| crystal | space group | system | experiment | theory | result |
|---|---|---|---|---|---|
| O4 Sn1 Tc1 | I4_1md, tetragonal | - | - | DFT-HSE06 | formation energy per atom -1.62 eV atom⁻¹ |
| CoTi2WN5 | Cm | - | - | DFT-r2SCAN | calculated band-gap energy 0.21 eV |
| Cr2 O6 W1 | P321, trigonal | - | Cr2 O6 W1 (P42/mnm): volume = 10.28 Å³/atom (diffraction) | r²SCAN+U | volume 10.3 Å³ per atom |
| Ba5 Sb3 | P6_3/mcm, hexagonal | (0001) surface | - | r²SCAN+rVV10 | electron work function 1.54 eV |
| Al1 O2 Sn1 | P2_1/c, monoclinic | - | - | r²SCAN+rVV10 | volume 13.1 Å³ per atom |
| yttrium hexaboride (YB6) | Pm-3m, cubic | - | Young's modulus = 383 GPa | DFT-r2SCAN | rigidity modulus 86 GPa; Young's modulus 223 GPa |
| Ca6 Li1 N6 Ni5 | Pmmm, orthorhombic | - | - | DFT-r2SCAN | formation energy per atom -0.77 eV atom⁻¹ |
| MnO | P42/mnm | - | - | r²SCAN+U | energy of the lowest non-altermagnetic order relative to the lowest altermagnetic order -3.6 meV per magnetic atom |
| Cu1 Ni2 O5 Pt1 | P2/m, monoclinic | - | - | r²SCAN+U | energy relative to competing phases 31 meV atom⁻¹ |
| Ge5 Si1 Sn1 | P222_1, orthorhombic | - | - | DFT-r2SCAN | formation energy per atom 0.03 eV atom⁻¹ |
| Mg1 Pb1 Rb6 S12 Sc4 | P-1, triclinic | - | - | DFT-HSE06 | calculated band-gap energy 1.38 eV |
| CoMo3Te4 | P-1 | - | - | r²SCAN+rVV10 | maximum local moment m_max 1.95 Bohr magnetons; saturation magnetic polarisation Js 0.00 T; min(E_non-FM) − EFM -38 meV per magnetic atom |